Calculated properties

Task: estimate the PBEsol result for tetragonal YMnSi (P4/nmm).
Answer: average DOS within approximately ±0.2 eV of the Fermi level 0.801 states/eV per atom, spin polarization ratio near the Fermi energy -37.54 % and largest atomic spin magnetic moment 1.900 μ_B

Task: estimate the SevenNet-l3i5 (machine-learned potential) result for ScGaO3 (R-3).
Answer: formation energy from the elements -2.64 eV atom⁻¹

When GeSe2 (phase not stated) is measured, the formation enthalpy is -90 kJ/mol, or -0.311 eV/atom (298 K).
Task: estimate the PBE+D3(BJ) result for GeSe2 (P-3m1).
Answer: formation energy from the elements -0.15 eV atom⁻¹

Experimentally, BaMgSi (P4/nmm) has a volume of 27.88 Å³/atom (diffraction).
Task: estimate the PBEsol result for tetragonal BaMgSi (P4/nmm).
Answer: volume 27.2 Å^3/atom

Task: estimate the PBEsol result for Cd substituting for Mg in C15 Mg2La (Fd-3m) (1 in 16).
Answer: substitution energy E_sub -0.54 eV

Q: What does PBEsol give for the (11-20) surface of PbSnSeTe (R3m) (8.7 Å film)?
A: The VBM depth below vacuum is 4.61 eV.

Q: What does LDA give for orthorhombic CdHg3I2Br6 (Pmm2)?
A: The conduction-band effective mass is 0.20 m_0.

Q: What does PBE give for B2SbP (P-4m2)?
A: The energy of mixing ΔE_mix (reference states: BSb and BP, both in space group F-43m) is 142.4 meV atom⁻¹.

When bulk LaGaO3 (Pnma) is measured, the band gap is 4.4 eV.
Q: What does PBE give for the (100) surface of orthorhombic LaGaO3 (Pnma) (8.3 Å film)?
A: The computed band gap is 2.69 eV.

Q: What does PBE+D4 give for the Se_{Ga}^0 defect (site 2 of 2) in γ-GaSe (R3m) (under -1% of biaxial strain in the (0001) plane, 28-atom cell, Ga-rich) (remark: doubtful: it includes the strain energy of another functional's geometry)?
A: The formation energy is 3.91 eV.

Task: estimate the r2SCAN result for hexagonal PaPt3 (P63/mmc).
Answer: volume 18.0 Å^3/atom

Task: estimate the PBEsol result for the (110) surface of cubic Fe3Al (Fm-3m) (4.0 Å film).
Answer: average DOS within approximately ±0.2 eV of the Fermi level 0.808 states/eV per atom, spin polarization ratio near the Fermi energy -5.97 % and largest atomic spin magnetic moment 2.297 μ_B

Task: estimate the PET-MAD-S 1.6+D3(BJ) (machine-learned potential) result for CdSiN2 (R3m).
Answer: volume 12.0 Å^3/atom

Task: estimate the PBE result for rhombohedral YSc2AlN4 (R3m).
Answer: computed widest band gap in the vicinity of the Fermi level 0.202 eV and computed energy gap between occupied and unoccupied states 0.202 eV

Task: estimate the r²SCAN+D3(BJ) result for the V_{Mo}^0 defect (next to 3 S and 3 Se) in trigonal MoWS2Se2 (P3m1) (36-atom cell).
Answer: mean outward NN displacement Δr around the defect 0.037 Å and largest displacement of a host atom 0.173 Å

Q: What does WC give for the (110) surface of B2 GaCo (Pm-3m) (8.2 Å film)?
A: The computed band gap is 0.00 eV.

Q: What does PBEsol give for the (001) surface of orthorhombic FeB (Pnma) (5.9 Å film)?
A: The surface energy is 3.24 J m-2.

Task: estimate the PBE0@PBE result for a (110)-oriented film of GaN (about 11 Å thick, with B for the outermost Ga).
Answer: E_vac − E_CBM 4.15 eV

Task: estimate the RPBE result for a two-dimensional crystal of YBiO2Cl2 (remark: doubtful: it includes the strain energy of another functional's geometry).
Answer: mixing enthalpy ΔH_mix with respect to BiOCl and YOCl in the same 2D structure 7.654 meV atom⁻¹

In experiments on InSe (layered, R3m), the electron affinity is 4.45 eV (few layers).
Q: What does PBEsol+D3(BJ) give for the (001) surface of orthorhombic InSe (Pnnm) (8.3 Å film)?
A: The E_vac − E_CBM is 4.24 eV.

Q: What does r²SCAN+rVV10 give for the (100) surface of tetragonal ZrRuNiSi2 (I-4m2) (5.8 Å film)?
A: The average DOS within approximately ±0.2 eV of the Fermi level is 0.727 states/eV per atom.

Task: estimate the PBEsol result for the (100) surface of orthorhombic TiMo (Cmmm) (6.3 Å film).
Answer: work function φ 3.72 eV

Task: estimate the PET-OMAD-S (machine-learned potential) result for trigonal AgCuZn3 (P3m1).
Answer: G_VRH 30.68 GPa, modulus of elasticity (Hill average) 83.08 GPa, second-order elastic constant C11 135.6 GPa, second-order elastic constant C12 80.70 GPa, second-order elastic constant C13 58.75 GPa and second-order elastic constant C33 188.6 GPa

Q: What does PET-OMat-S (machine-learned potential) give for Al substituting for Si in WGeSi (I4mm) (1 in 9)?
A: The substitution energy E_sub is -0.03 eV.